crystal & space group & system & method & remark & result & measured \\
\hline
ordered HgS$_{0.5}$Te$_{0.5}$ & #160 & ε_[11-20] = +1.5%, uniaxial & DFT-LDA & - & computed electronic band gap 0.0 eV & - \\
Rb$_{2}$Na$_{3}$CrO$_{4}$ & #72 & - & r2SCAN meta-GGA & - & net spin moment 0.3 μ_B/atom & - \\
Ga$_{2}$NP & #156 & ε_[0001] = +1.2%, uniaxial & r2SCAN meta-GGA & - & average transverse strain -0.235 % & - \\
CdCuZnTe3 & Imm2 & +1% uniaxial strain along [010] & GGA-PBE & - & volume 31 Å³ per atom & - \\
ordered CrW$_{0.5}$Mo$_{0.5}$N$_{2}$ & #156 & under biaxial strain of +2.4% in the (0001) plane & DFT-LDA & - & volume 9 Å³ per atom & - \\
SiC & #186 & - & MACE-MPA-0 (machine-learned potential) & - & volume 11 Å³ per atom & SiC (24-layer polytype, R3m): volume 10.37 Å³/atom (diffraction) \\
ordered Li$_{3}$Ta$_{0.5}$Nb$_{0.5}$O$_{8}$ & #5 & - & GGA-PBE & - & ΔE$_{f}$ -1.4 eV atom⁻¹ & - \\
ordered Al$_{0.75}$Ga$_{0.25}$P$_{0.5}$As$_{0.5}$ & #42 & - & PET-OMAD-S (machine-learned potential) & - & lowest q = 0 optical phonon frequency ν$_{opt}$ (minus sign if imaginary) 95.23 cm⁻¹ & - \\
Ba$_{2}$TiSnO$_{6}$ & #25 & under biaxial strain of +1.5% in the (001) plane & GGA-PBE & - & volume 14 Å³ per atom & - \\
ordered PbHf$_{0.5}$Zr$_{0.5}$O$_{3}$ & #123 & - & GGA-PBE & doubtful & m$_{h}$* (harmonic average over directions) 1.696 m_0 & - \\
ordered Hf$_{0.25}$Zr$_{0.75}$O$_{2}$ & #38 & -3% equibiaxial strain in (001), other strain components zero & r2SCAN meta-GGA & - & m$_{h}$* (harmonic average over directions) 1.103 m_0; E$_{strain}$ 42.84 meV per atom; mean in-plane normal stress in the tension-positive convention -21.18 GPa & - \\
GaB5N3P3 & Amm2 & - & DFT-LDA & - & electronic density of states near the Fermi level (within about 0.4 eV) 0.290 states/eV per atom & - \\
beta-quartz SiO$_{2}$ & - & - & r2SCAN meta-GGA & - & volume 14 Å³ per atom & volume 13.23 Å³/atom (diffraction) \\
Pb2GaVO6 & P4/mmm & - & vdW-DF-cx & - & volume 12 Å³ per atom & - \\
ordered HfGe$_{0.5}$Si$_{0.5}$S & #115 & - & GGA-PBEsol & without LO-TO splitting & highest-frequency Γ mode without LO–TO splitting 329 cm⁻¹ & - \\
VMnB8 & P2/m & - & GGA-PBE & - & ΔE$_{f}$ -0.3 eV atom⁻¹ & - \\
GeSi7 & Pm & - & PET-OMat-S (machine-learned potential) & - & volume 21 Å³ per atom & - \\
CdHgSSe & P3m1 & +1.6% uniaxial strain along [0001], other dimensions held & PBEsol+D3 & - & lowest q = 0 optical phonon frequency ν$_{opt}$ (minus sign if imaginary) 28.35 cm⁻¹ & - \\
Rh2CuAl5 & Pm & - & GGA-PBEsol & - & computed electronic band gap 0.0 eV & - \\
MgSiN$_{2}$ & #156 & - & DFT-LDA & - & K$_{0}$ 162 GPa & MgSiN2 (Pna21): bulk modulus 184 GPa (powder) \\
Y2TaNbO8 & C2 & -1.5% uniaxial strain along [001] & GGA-PBEsol & - & lowest q = 0 optical phonon frequency ν$_{opt}$ (minus sign if imaginary) 126.9 cm⁻¹ & - \\
ordered PtNiSi$_{0.5}$Ge$_{1.5}$ & #6 & - & r2SCAN meta-GGA & - & electronic density of states near the Fermi level (within about 0.2 eV) 0.353 states/eV per atom & - \\
FeMoSi$_{2}$ & #4 & - & GGA-PBEsol & - & shortest center-to-vertex distance in the Mo coordination polyhedron 2.436 Å; maximum first-shell bond length around molybdenum 2.906 Å & - \\
CsMgF$_{3}$ & #221 & under biaxial strain of +0.8% in the (001) plane & GGA-PBE & - & volume 16 Å³ per atom & - \\
Cu4GeSiO8 & P3m1 & - & GGA-PBEsol & - & mass per unit volume 5.441 g/cc; avg. NN distance r$_{NN}$ 1.809 Å; unit cell dimension a 5.891 Å; cell parameter along the c axis 4.903 Å; average nearest-neighbor distance at the 6-coordinate Cu site 2.104 Å & - \\
CsP$_{4}$F$_{13}$ & #82 & ε_[001] = -1.5%, uniaxial & GGA-PBE & - & volume 19 Å³ per atom & - \\
cubic WO$_{3}$ & - & under biaxial strain of -2% in the (110) plane & HSE06@PBE & - & computed lowest direct band-gap energy E$_{dir}$ 3.031 eV & unstrained WO3 (P21/c): smallest direct gap 3.5 eV (direct optical gap, photoelectrochemical) \\
KLaHfTiO$_{6}$ & #216 & P = 3 GPa & r²SCAN+rVV10 & doubtful & m$_{h}$* (harmonic average over directions) 1.298 m_0 & - \\
rocksalt GeSe & - & - & DFT-LDA & - & volume 22 Å³ per atom & GeSe (Pnma): volume 22.91 Å³/atom (diffraction) \\
2H-Ag & - & under biaxial strain of -1.2% in the (0001) plane & GGA-PBE & - & lowest q = 0 optical phonon frequency ν$_{opt}$ (minus sign if imaginary) 61.73 cm⁻¹ & - \\
Hf$_{3}$MoN$_{2}$ & #38 & ε_[001] = +1.2%, uniaxial & GGA-PBE & - & unit cell dimension a 3.211 Å; unit-cell parameter b 7.511 Å; cell parameter along the c axis 7.330 Å; mass per unit volume 12.39 g/cc; avg. NN distance r$_{NN}$ 2.163 Å; shortest center-to-vertex distance in the Hf coordination polyhedron 2.190 Å & - \\
LaBiAl$_{2}$O$_{6}$ & #123 & using the LaYAl$_{2}$O$_{6}$ cell parameters & GGA-PBE & - & avg. NN distance r$_{NN}$ 2.037 Å; average nearest-neighbor distance at the 12-coordinate Bi site 2.665 Å & - \\